DFT results

ε-indium(II) selenide, 2D sheet, 1 layer
functional: PBE+D3(BJ)
conduction band minimum below the vacuum level: 4.4 eV
measured: InSe (layered, R3m): electron affinity 4.45 eV (few layers)

rhombohedral KO₃Br (R3m), (11-20) slab, 18.1 Å film
functional: DFT-PBEsol
conduction band minimum below the vacuum level: 2.4 eV

hexagonal GdCl₃ (gadolinium(III) chloride) (P6₃/m), (0001) slab, 8.1 Å film
functional: DFT-PBEsol
conduction band minimum below the vacuum level: 5.3 eV

2H-aluminium phosphide, (11-20) slab, 15.5 Å film
functional: PBE+rVV10L
conduction band minimum below the vacuum level: 3.8 eV